Measurements on Ca3SnO (Pm-3m) find a = 4.83 Å (cubic antiperovskite). When antiperovskite Ca₃SnO (Pm3̄m, #221) is calculated with r2SCAN, the lattice constant a is 4.817 Å.

When Ag₃GaTe₄ (I4̄2m, #121) is calculated with r2SCAN, the lattice constant a is 6.248 Å and the lattice constant c is 12.63 Å.

We ran r2SCAN on a W dopant on a Ta site (W_{Ta}) in TaTe₄ (P4/mcc, #124) (1-in-8 replacement) and found that its lattice constant a is 6.625 Å, its lattice constant c is 6.916 Å, its mean distance from the doped site to its 8 nearest neighbours is 2.853 Å and its change in volume per atom is -0.182 %.

We ran r2SCAN on TiNbMo₆ (P4/mmm, #123) and found that its lattice constant a is 4.477 Å and its lattice constant c is 6.320 Å.

When TeSO₄ (Cc, #9) is calculated with HSE06, the lattice constant a is 7.831 Å, the lattice constant b is 12.45 Å and the lattice constant c is 4.518 Å.

We ran r2SCAN on BaAgSi (Immm, #71) and found that its lattice constant a is 4.537 Å, its lattice constant b is 7.681 Å, its lattice constant c is 9.673 Å, its density is 5.384 g/cm³, its mean distance to the nearest neighbour is 2.783 Å and its shortest distance between two atoms is 2.324 Å.

When Pd2Si (hexagonal, large cell, P-62m) is measured, the density is 9.46 g/cm³. We ran r2SCAN on Pd2Si (Fm-3m) and found that its lattice constant a is 5.686 Å, its density is 8.707 g/cm³, its mean distance to the nearest neighbour is 2.462 Å and its shortest distance between two atoms is 2.462 Å.

When Mo₃VS₆Se₂ (P6̄m2, #187) is calculated with r2SCAN+rVV10, the lattice constant a is 3.206 Å and the lattice constant c is 25.09 Å.

When CaCu₂Al (P6₃/mmc, #194) is calculated with r2SCAN, the lattice constant a is 4.221 Å and the lattice constant c is 9.951 Å.

When a Na dopant on a Mg site (Na_{Mg}) in Mg₂RuH₄ (Cmcm, #63) (1-in-16 replacement) is calculated with r2SCAN, the lattice constant a is 7.012 Å, the lattice constant b is 8.441 Å, the lattice constant c is 4.767 Å, the mean distance from the doped site to its 8 nearest neighbours is 2.377 Å and the change in volume per atom is 1.016 %.

When an ultrathin sheet of HfTi₂VSe₈ is calculated with r2SCAN, the lattice constant a is 6.197 Å, the lattice constant b is 7.163 Å and the height between the outermost atoms is 3.101 Å.

We ran r2SCAN on Ca₆MgGa (I4/mmm, #139) and found that its lattice constant a is 5.414 Å and its lattice constant c is 19.05 Å.

We ran PBEsol on a Ca dopant on an Ir site (Ca_{Ir}) (site 1 of 2) in FeIr₃ (P4/mmm, #123) (1-in-24 replacement) and found that its lattice constant a is 3.791 Å, its lattice constant c is 3.783 Å, its mean distance from the doped site to its 12 nearest neighbours is 2.765 Å and its change in volume per atom is 1.762 %.

When Zr2NiSi3 (Fmmm) is calculated with r2SCAN, the lattice constant a is 7.399 Å, the lattice constant b is 7.700 Å and the lattice constant c is 13.34 Å.

When GaBNP (Pmc2₁, #26) is calculated with r2SCAN, the lattice constant a is 3.232 Å, the lattice constant b is 5.680 Å and the lattice constant c is 5.147 Å.

We ran r2SCAN on a Be dopant on a Mg site (Be_{Mg}) (site 1 of 2) in Mg₂MoInO₆ (R3, #146) (1-in-8 replacement) and found that its lattice constant a is 5.175 Å, its lattice constant c is 14.19 Å, its mean distance from the doped site to its 6 nearest neighbours is 2.273 Å and its change in volume per atom is -1.013 %.

When Pd₃Si (I4̄, #82) is calculated with r2SCAN, the lattice constant a is 9.812 Å and the lattice constant c is 4.756 Å.

When a slab cut parallel to the (001) plane of SrGe (~10 Å thick) is calculated with PBEsol, the lattice constant a is 4.764 Å, the lattice constant b is 11.32 Å, the mean distance to the nearest neighbour is 2.895 Å and the height between the outermost atoms is 8.762 Å.

When Si substituting for Sn (next to 3 Ge and 1 Sn) in Sn2Ge3 (Cm) (1 in 12) is calculated with r2SCAN, the lattice constant a is 7.317 Å, the lattice constant b is 21.33 Å, the lattice constant c is 4.224 Å, the mean distance from the doped site to its 4 nearest neighbours is 2.487 Å and the change in volume per atom is -1.966 %.

When N substituting for C in Fe3C (R-3c) (1 in 8) is calculated with PBEsol, the lattice constant a is 4.561 Å, the lattice constant c is 12.79 Å, the mean distance from the doped site to its 6 nearest neighbours is 1.870 Å and the change in volume per atom is -0.073 %.

We ran r2SCAN on In₂GaAl₂As₅ (I4̄m2, #119) and found that its lattice constant a is 4.127 Å and its lattice constant c is 29.31 Å.

We ran r2SCAN on a Mn dopant on a Zn site (Mn_{Zn}) in monoclinic ZnMoO₄ (1-in-4 replacement) and found that its lattice constant a is 4.693 Å, its lattice constant b is 5.737 Å, its lattice constant c is 4.889 Å, its mean distance from the doped site to its 6 nearest neighbours is 2.114 Å and its change in volume per atom is 0.675 %.

When a W dopant on a Ti site (W_{Ti}) (next to 4 Co, 1 Ir and 9 Ti) in Ti₄IrCo (P4/mmm, #123) (1-in-16 replacement) is calculated with r2SCAN, the lattice constant a is 3.031 Å, the lattice constant c is 9.690 Å, the mean distance from the doped site to its 14 nearest neighbours is 2.847 Å and the change in volume per atom is -0.076 %.

We ran r2SCAN on MgFeSn₂O₆ (R3, #146) and found that its lattice constant a is 5.295 Å and its lattice constant c is 14.14 Å.

When Mg₄Pd₂Sn₅ (P2/m, #10) is calculated with r2SCAN (remark: doubtful: the k-mesh, or the interpolation on it, may be too coarse), the lattice constant a is 7.598 Å, the lattice constant b is 3.335 Å and the lattice constant c is 9.380 Å.

Measurements on BaFe4Sb12 (Im-3) find a = 9.18 Å (powder, 3 K, diffraction). When BaFe4Sb12 (Im-3) is calculated with r2SCAN, the lattice constant a is 9.214 Å.

When Pt₄Pd₇Ni (P3̄m1, #164) is calculated with PBEsol, the lattice constant a is 2.733 Å and the lattice constant c is 26.74 Å.

We ran PBEsol on a Ge dopant on a Mg site (Ge_{Mg}) in spinel Mg₂VO₄ (1-in-8 replacement) and found that its lattice constant a is 8.338 Å, its mean distance from the doped site to its 6 nearest neighbours is 1.939 Å and its change in volume per atom is 0.384 %.

We ran r2SCAN on a S dopant on an As site (S_{As}) in CoAsTe (P2₁3, #198) (1-in-16 replacement) and found that its lattice constant a is 5.984 Å, its mean distance from the doped site to its 4 nearest neighbours is 2.425 Å and its change in volume per atom is -0.237 %.

Experiment gives ErCrO3 (Pnma) a = 5.521, b = 7.526, c = 5.229 Å (powder, 295 K, X-ray Rietveld, on the paper's own axes). When orthorhombic ErCrO₃ is calculated with PBEsol, the lattice constant a is 5.487 Å, the lattice constant b is 7.453 Å, the lattice constant c is 5.187 Å, the density is 8.369 g/cm³, the mean distance to the nearest neighbour is 2.009 Å and the shortest distance between two atoms is 1.943 Å.

We ran r2SCAN on Sr₄HfCoO₈ (Cmmm, #65) and found that its lattice constant a is 5.522 Å, its lattice constant b is 12.63 Å and its lattice constant c is 5.500 Å.

When a Fe dopant on a Mn site (Fe_{Mn}) in baryte-type CsMnO₄ (1-in-4 replacement) is calculated with HSE06, the lattice constant a is 10.11 Å, the lattice constant b is 5.966 Å, the lattice constant c is 8.114 Å, the mean distance from the doped site to its 4 nearest neighbours is 1.594 Å and the change in volume per atom is 0.006 %.